{"compound": "rhombohedral ordered Si2.5Ge1.5C", "space_group": "R3m, No. 160", "system": "neutral vacant C site (site 2 of 2), 30-atom cell", "method": "GGA-PBEsol", "DOS within ~0.4 eV of EF [states/eV per atom]": 0.223}
{"compound": "trigonal ordered GaTe0.75Se0.25", "space_group": "P-3m1, No. 164", "system": "Bi atom occupying a Te lattice site (site 3 of 3), 1 in 18", "method": "r²SCAN+D3(BJ)", "substitutional energy [eV]": 1.53}
{"compound": "L10 NiCu", "space_group": "P4/mmm", "system": "(110) surface, 7.0 Å film", "method": "SevenNet-0 (machine-learned potential)", "surface energy [J m⁻²]": 1.70}
{"compound": "tetragonal Pb2Pd", "space_group": "I4/mcm, No. 140", "system": "(101)-oriented surface, 4.5 Å film", "method": "GGA-PBEsol", "remark": "doubtful", "DOS within ~0.2 eV of EF [states/eV per atom]": 0.483}
{"compound": "triclinic Ge7Si5", "space_group": "P1, No. 1", "system": "neutral vacant Ge site (site 7 of 7), 24-atom cell", "method": "GGA-PBE", "calculated ε(lowest unoccupied) − ε(highest occupied) [eV]": 0.000}
{"compound": "Al2PAs", "space_group": "P3m1", "method": "HSEsol", "calculated widest DOS gap near the Fermi level EF [eV]": 1.878, "calculated ε(lowest unoccupied) − ε(highest occupied) [eV]": 1.878}
{"compound": "trigonal CoNiPt", "space_group": "P3m1, No. 156", "system": "(11-20)-oriented surface, 3.9 Å film", "method": "GGA-PBEsol", "magnetization M [μB/atom]": 1.05}
{"compound": "CdCl2", "system": "In atom occupying a Cd lattice site in a sheet, 14.3% In", "method": "HSE06@PBE", "calculated widest DOS gap near the Fermi level EF [eV]": 3.136, "calculated ε(lowest unoccupied) − ε(highest occupied) [eV]": 1.011}
{"compound": "orthorhombic GeNi", "system": "(001)-oriented surface, 8.5 Å film", "method": "GGA-PBE", "remark": "doubtful", "DOS within ~0.2 eV of EF [states/eV per atom]": 0.470}
{"compound": "Ni3SnPbS2", "space_group": "R-3m", "method": "RPBE", "Ni3Pb2S2–Ni3Sn2S2 mixing energy (R-3m endmembers as reference) [meV/atom]": 2.164}
{"compound": "trigonal Ge2SeSnTe2", "space_group": "P3m1, No. 156", "system": "S atom occupying a Se lattice site, 1 in 4", "method": "HSE", "calculated widest DOS gap near the Fermi level EF [eV]": 0.495, "calculated ε(lowest unoccupied) − ε(highest occupied) [eV]": 0.495}
{"compound": "rhombohedral ordered Ga0.5Al0.5Sb", "space_group": "R3m, No. 160", "system": "(11-20)-oriented surface, 6.6 Å film", "method": "GGA-PBE", "remark": "doubtful: the gap is so narrow that the bands may be crossed or inverted", "calculated band gap [eV]": 0.09}
{"compound": "CuTi", "system": "film, in (001) orientation,, about 12 Å thick, with W for the outermost Ti", "method": "r²SCAN", "E_vac − EF [eV]": 4.98}
{"compound": "monoclinic ordered Si0.5Ge0.5", "space_group": "P21, No. 4", "system": "Sb atom occupying a Si lattice site (site 7 of 8), 1 in 16", "method": "MACE-MPA-0 (machine-learned potential)", "substitutional energy [eV]": 0.48}
{"compound": "tetragonal ordered Zr0.5Ti0.5N", "space_group": "P4/mmm, No. 123", "system": "(110)-oriented surface, 6.7 Å film", "method": "r²SCAN", "remark": "doubtful: it includes the strain energy of another functional's geometry", "surface energy [J m⁻²]": 1.44}
{"compound": "monoclinic Pb2S2SeSn", "space_group": "Cm, No. 8", "system": "(010)-oriented surface, 4.3 Å film", "method": "GGA-PBE", "calculated direct band gap [eV]": 1.587}
{"compound": "cubic ordered Hf0.5Zr0.5Mo2", "space_group": "F-43m, No. 216", "method": "GGA-PBE", "lattice constant a [Å]": 7.586}
{"compound": "orthorhombic ordered Ga0.75Al0.25N", "space_group": "Amm2, No. 38", "system": "neutral vacant Al site, 32-atom cell", "method": "GGA-PBEsol", "remark": "doubtful: the moment doesn't fit the electron count, so bands are partly filled on this k-mesh", "net spin magnetisation per cell [μ_B]": 2.5, "highest spin magnetic moment among all atomic sites [μ_B]": 0.440}
{"compound": "orthorhombic ordered InBr0.5I0.5", "space_group": "Amm2, No. 38", "system": "(110)-oriented surface, 9.8 Å film", "method": "r²SCAN", "valence band maximum below the vacuum level [eV]": 4.92}
{"compound": "monoclinic HfS2Se2Te2Zr2", "space_group": "C2, No. 5", "system": "Ta atom occupying a Zr lattice site (site 1 of 2), 1 in 6", "method": "r²SCAN+D3(BJ)", "DOS within ~0.4 eV of EF [states/eV per atom]": 0.250}
{"compound": "Al3P2As", "space_group": "P3m1", "system": "(11-20) surface, 7.8 Å film", "method": "PET-OMat-S (machine-learned potential)", "surface energy [J m⁻²]": 0.80}
{"compound": "α-GeTe", "space_group": "R3m, No. 160", "method": "PET-MAD-S 1.6 (machine-learned potential)", "mean atomic volume [Å^3/atom]": 27.9, "measured": "GeTe (Fm-3m): volume 27.27 Å³/atom (diffraction)"}
{"compound": "TiNb3Li4", "space_group": "R-3m", "system": "under -1% of biaxial strain in the (111) plane", "method": "GGA-PBEsol", "lattice constant a [Å]": 8.666, "cell parameter along the c axis [Å]": 5.398}
{"compound": "rhombohedral ordered Hg0.5Zn0.5Te", "space_group": "R3m, No. 160", "system": "neutral Te on the Zn site, 28-atom cell, from the pure elements", "method": "GGA-PBEsol", "E_f [eV]": 2.18}
{"compound": "C14 Al2Hf", "system": "(10-10)-oriented surface, 13.5 Å film", "method": "PET-MAD-S 1.6 (machine-learned potential)", "surface energy [J m⁻²]": 1.88}
{"compound": "monoclinic MoSSe", "space_group": "Cm, No. 8", "system": "neutral vacant S site (site 1 of 3), 27-atom cell", "method": "PBE+D3(BJ)", "calculated ε(lowest unoccupied) − ε(highest occupied) [eV]": 0.403}
{"compound": "trigonal S5SeZn6", "space_group": "P3m1, No. 156", "system": "neutral vacant S site (site 5 of 5), 36-atom cell", "method": "GGA-PBE", "mean outward NN displacement Δr around the defect [Å]": -0.233, "largest host-atom relaxation distance [Å]": 0.534}
{"compound": "monoclinic ordered Ta0.75Nb0.25N", "space_group": "Pm, No. 6", "system": "Zr atom occupying a Ta lattice site (site 1 of 3), 8.33% Zr", "method": "GGA-PBE", "lattice constant a [Å]": 5.656, "cell length b [Å]": 3.238, "cell parameter along the c axis [Å]": 5.751, "average bond length at the dopant site (4 nearest neighbors) [Å]": 2.197, "volume change per atom [%]": 1.077}
{"compound": "B2 MgAu", "space_group": "Pm-3m", "system": "Pd substituting for Au, 1 in 16", "method": "r²SCAN", "DOS within ~0.4 eV of EF [states/eV per atom]": 0.259}
{"compound": "cubic In4MgO8Zn", "space_group": "F-43m, No. 216", "method": "DFT-LDA", "ΔHf [eV per atom]": -1.98}
{"compound": "trigonal ordered Si0.5Ge0.25Sn0.25", "space_group": "P3m1, No. 156", "system": "(11-20)-oriented surface, 8.2 Å film, hydrogen-capped", "method": "GGA-PBE", "slab thickness between the outermost non-H nuclei [Å]": 6.495, "minimum pair distance r_min (H atoms omitted) [Å]": 2.375}
{"compound": "SnSiC2", "space_group": "P-4m2", "method": "GGA-PBEsol", "mean atomic volume [Å^3/atom]": 12.9}